Simulation summary

crystal  space group  case  method  remark  result  measured
Bi₄V₂O₁₁ (bismuth vanadium oxide)  P1̄  W incorporated on the vanadium sublattice (W_V), sublattice concentration 1/4  GGA-PBEsol  -  substitution energy 1.9 eV  -
In2Al4P5As  P3m1  -  DFT-LDA  -  bulk modulus 81 GPa  -
ZnSnO₃ (zinc tin oxide)  R3m  -  r2SCAN+D3(BJ)  -  volume 12 Å³ per atom  -
O₂Si  C2/m  -  r²SCAN  -  volume 8 Å³ per atom  O2Si (P3221): volume = 12.57 Å³/atom (diffraction)
SrIr₄In₆ intermetallic  I4̄2m  -  GGA-PBEsol  -  formation energy -0.2 eV per atom  -
Pb₆CdTe₇ (lead cadmium telluride)  I4/mmm  Ag incorporated on the Pb sublattice (Ag_Pb) (site 2 of 3), sublattice concentration 1/12  r²SCAN  doubtful: the moment doesn't fit the electron count, so bands are partly filled on this k-mesh  net spin moment of the cell 0.642 μB; largest spin moment on one atom 0.164 μB  -
Nb2WSeS5  Cm  -  rVV10  doubtful: the cell and its end members may not have kept one structure  energy of mixing from Nb2WSe6 and Nb2WS6 in the C2/m structure 2.125 meV/atom  -
HfZrMoZn intermetallic  P4mm  neutral Zn vacancy (V_Zn), 32-atom host supercell  GGA-PBEsol  -  density of states within about 0.4 eV of the Fermi level 0.846 states/eV per atom  -
Ba₃Zn₄Si₄ (barium zinc silicide)  Immm  neutral Zn vacancy (V_Zn) (3-fold site), 33-atom host supercell  HSE  -  density of states within about 0.4 eV of the Fermi level 0.272 states/eV per atom  -
Mg₃La₄Y intermetallic  P4/mmm  (110)-oriented surface, 8.2 Å thin film  r²SCAN  -  surface energy 0.8 J/m²  -
pyrochlore O₇Pb₂Ta₂  -  -  HSE  -  calculated band gap 2.5 eV  -
CsKNa₂SeTe  Pm  -  MACE-MPA-0 (machine-learned potential)  -  shear modulus (Hill average) 8.66 GPa; Young's modulus (Hill average) 22.27 GPa; highest zone-centre vibration of the computed cell 185.4 cm⁻¹; energy of mixing from CsKNa2Te2 and CsKNa2Se2 in the P21/m structure 9.454 meV/atom; Poisson's ratio (Hill average) 0.286; longitudinal speed of sound in a polycrystal 2.945 km/s  -